Computed values

r2SCANh predicts that chalcopyrite CdSiAs2 [I-42d] has a calculated E_gap of 1.61 eV. As measured, it has a band gap of 1.6 eV. HSE06 hybrid DFT predicts that Ag5GeO4 [P21/c] has a calculated E_gap of 1.69 eV. r2SCAN meta-GGA gives orthorhombic Zr2Cu2Si3 [Cmcm] a calculated E_gap of 0.00 eV. HSE06 hybrid DFT predicts that KErW2O8 [C2/c] (remark: 4f levels left out) has a calculated E_gap of 5.12 eV. HSE06 hybrid DFT predicts that triclinic RuSi8As8S7 [P1] has a calculated E_gap of 1.51 eV. HSEsol predicts that Ag2InBS4 [I-4] has a calculated E_gap of 2.15 eV. HSE06 hybrid DFT predicts that rhombohedral CdGa4Sb4S [R3m] has a calculated E_gap of 0.76 eV. r2SCAN meta-GGA gives orthorhombic Sc5PS4 [Immm] a calculated E_gap of 0.00 eV. r2SCANh predicts that monoclinic BiScS2 [P21/m] has a calculated E_gap of 0.00 eV. DFT (PBEsol) predicts that orthorhombic Y2ScNi [Pnma] has a calculated E_gap of 0.00 eV. HSE06 hybrid DFT gives orthorhombic Mg4Te3S [Pmm2] a calculated E_gap of 2.65 eV. HSE06 hybrid DFT predicts that tetragonal Ba3In2O5Te [P4/mmm] has a calculated E_gap of 0.70 eV. r2SCANh predicts that triclinic Be8Cd8Si16As31P [P1] has a calculated E_gap of 1.93 eV. r2SCAN meta-GGA gives Pr(OH)3 [P63/m] (remark: 4f levels left out) a calculated E_gap of 4.25 eV. HSE06 hybrid DFT gives tetragonal Ba2AgScO4 [P4/mmm] a calculated E_gap of 3.17 eV. an optimally tuned hybrid with spin-orbit coupling gives tetragonal In2SeS2 [I41md] a calculated E_gap of 3.39 eV.